Computed values

Crystal, Symmetry, System, lab value, Method, Remark, Result
ordered Mg0.5Hg0.5O, R-3m, temperature: 300, -, "Boltzmann equation in PET-MAD, on a structure that the potential relaxed and DFT didn't", -, "mean LTC at 300 K (phonon Boltzmann equation, machine-learned force field) 22.48 W m⁻¹ K⁻¹; lattice contribution to the thermal conductivity at 300 K, maximum over all directions (Boltzmann transport, machine-learnt potential) 29.43 W m⁻¹ K⁻¹; lattice thermal conductivity along the least conductive direction at 300 K (BTE, machine-learned potential) 19.01 W m⁻¹ K⁻¹; lattice thermal conductivity anisotropy ratio κ_max/κ_min at 300 K (BTE, machine-learned potential) 1.55; κL,avg (300 K, isotopically pure, BTE, MLIP) 22.99 W m⁻¹ K⁻¹; average fractional linewidth Γ/ω at T = 300 K from the phonon BTE with an ML potential 2.07 %"
Ag2CuCoO4, P2/m, -, -, r²SCAN+U, -, magnetic moment per atom 0.00 μB/atom
Ba2CaUO6, P21/c, -, -, r²SCAN, -, compression modulus 104 GPa
Hg4In5Te(112) slab, C2/m, -, -, r²SCAN+rVV10, -, specific surface energy 0.50 J/m2
ScMgIn, P-62m, -, -, "r²SCAN+rVV10, from the optical spectrum", -, Drude plasma energy ħω_p 1.78 eV
CoPd3Bi8, P2/m, -, -, r²SCAN+rVV10, -, compression modulus 83 GPa
MgBe2Te3, Cc, -, -, r²SCANh, without LO-TO splitting, highest-frequency Γ mode without LO–TO splitting 458 cm-1
MgMnGe2O6, C2/c, -, -, r²SCAN+U, -, heat of formation -2.21 eV/atom
andalusite (Al2SiO5), -, -, -, r²SCAN+rVV10, -, LTC in the direction of easiest heat flow at 300 K from the phonon Boltzmann equation at the r2SCAN level 16.31 W m⁻¹ K⁻¹
LuBi3O6, R-3, -, -, HSE, -, calculated minimum direct band gap 3.68 eV; ρ 8.68 g/cm3
Mg2TeO5, C2/c, -, -, HSE, -, calculated electronic band gap 4.54 eV
ordered Sr0.5Ca0.5O, P4/mmm, -, -, r²SCAN, -, heat of formation -3.05 eV/atom
ZnCN2(110) slab, I-42d, -, -, r²SCAN, -, specific surface energy 0.42 J/m2
CeSiBO5, P31, -, -, HSE, -, heat of formation -3.14 eV/atom
Ba5O4, I4/m, -, -, r²SCAN, -, ρ 5.69 g/cm3; decomposition energy (negative if stable) 73 meV atom⁻¹; atomization energy per atom 4.78 eV/atom; DOS at the Fermi level 0.32 per eV per atom
Mg3CdO4, Pmn21, (120) surface, -, r²SCAN+rVV10, -, specific surface energy 1.46 J/m2
Bi3TiNbO9, P21, -, -, r²SCAN, -, r2SCAN electronic dielectric constant 6.17
LiSb3O8(10-1) slab, P21/c, -, -, r²SCAN, -, specific surface energy 1.37 J/m2
forsterite (Mg2SiO4), -, -, "static permittivity = 6.2 (forsterite, orthorhombic)", r²SCANh, -, low-frequency dielectric constant 6.8
Ti3AlC, Pm-3m, -, bulk modulus = 140.4 GPa (powder), r²SCAN, -, compression modulus 162 GPa
double perovskite Sr2CaReO6(010) slab, -, -, -, r²SCAN, -, specific surface energy 1.04 J/m2
TiNb4C4, I4/m, -, -, r²SCAN, -, G 153 GPa; modulus of elasticity in tension 376 GPa
Ag2CdSiS4, Pc, window: 150 450, -, HSE, -, "dominant Raman peak position (HSE06, 150–450 cm⁻¹ window) 247 cm-1; HSE06 Raman efficiency of the most intense line between 150 and 450 cm⁻¹ 325.8 10⁻⁹ per cm and steradian; HSE06 Raman efficiency summed over all non-longitudinal modes between 150 and 450 cm⁻¹ 1035.4 10⁻⁹ per cm and steradian; HSE06 peak area of the strongest Raman mode in the 150–450 cm⁻¹ region, normalized to the area of the entire spectrum 25 %; highest zone-centre vibrational wavenumber from HSE06, excluding the LO shift 525 cm-1"
ScV2O6, Cm, -, -, r²SCAN+U, -, MFP above which phonons contribute half of κL at 300 K from the Boltzmann transport equation with r²SCAN+U 7.1 nm; four-phonon scattering fraction for heat-carrying modes at 300 K from the Boltzmann transport equation with r2SCAN+U 12.0 %; enhancement of lattice thermal conductivity by isotopic purification at 300 K (r2SCAN+U) 0.17 %
Cu2CdSnTe2S2, C2, -, -, r²SCAN+rVV10, -, compression modulus 62 GPa
Ca4Au3Sb, Im-3m, -, -, r²SCAN+rVV10, -, heat of formation -0.89 eV/atom
O3-type KCrO2, -, -, -, HSE06 with independent particles, -, HSE06 Abbe number 34.0; HSE06 high-frequency dielectric constant in the independent-particle approximation 3.73; optical absorption coefficient at 193 nm (HSE06 bands) 35.82 per μm
PrInO3, Pnma, -, -, HSE, -, "lattice thermal conductivity (LTC) along the highest-LTC direction, HSE06-BTE, 300 K 3.56 W m⁻¹ K⁻¹"
ScCu2Al, Fm-3m, -, -, "r²SCAN, from the optical spectrum", -, Drude plasma energy ħω_p 5.14 eV
CeV2O5, Cmcm, -, -, r²SCAN, -, compression modulus 155 GPa
Mn6RhPt, P4/mmm, -, -, r²SCAN, -, ρ 9.18 g/cm3; decomposition energy (negative if stable) 9 meV atom⁻¹; atomization energy per atom 4.20 eV/atom; DOS at the Fermi level 0.39 per eV per atom
CaNiSi2, Cmcm, -, -, time-dependent r²SCAN, -, position of the main maximum of −Im(1/ε) in TD-DFT 16.6 eV